Simulation summary

HSE06 run on cubic MgHfZn₂ (space group Fm3̄m), Cd_Mg, 1 in 8 finished: substitution energy = 0.4 eV
LDA run on Cs2Mn3Te4 (space group Ibam), Bi substituting for Te, 1 in 16 (remark: not the ground state; doubtful: it includes the strain energy of another functional's geometry) finished: substitution energy = 1.6 eV
PBEsol run on tetragonal TiAu₈ (space group I4/mmm), Pt_Au (next to 11 Au and 1 Ti), 1 in 24 finished: density of states within about 0.4 eV of the Fermi level = 0.692 states/eV per atom
PBEsol run on orthorhombic AgSbS₂ (silver antimony sulfide) (space group Pnma), (100) facet, 15.4 Å film finished: calculated smallest direct gap = 0.908 eV; vs measured: bulk AgSbS2 (miargyrite, monoclinic, Cc): band gap = 1.72 eV (powder, diffuse reflectance spectroscopy)
PBEsol run on rhombohedral Co₂CuSn₄ (space group R3̄m), (101̄1) facet, 7.0 Å film finished: calculated band gap = 0.0 eV
rVV10 run on trigonal NbMoSe₃Te (space group P3̄m1), Cl_Te, 1 in 6 finished: density of states within about 0.4 eV of the Fermi level = 0.432 states/eV per atom
r²SCAN+rVV10 run on InGa4As2Sb3 (space group I-4m2), (100) surface, 8.5 Å film finished: surface energy = 0.6 J/m²
PBEsol run on monoclinic CrPt₅ (space group Cm) finished: density = 19.44 g/cm³, mean distance to the nearest neighbour = 2.656 Å, lattice constant a = 10.32 Å, lattice constant b = 2.730 Å, lattice constant c = 6.503 Å, β of the conventional cell = 106.8 °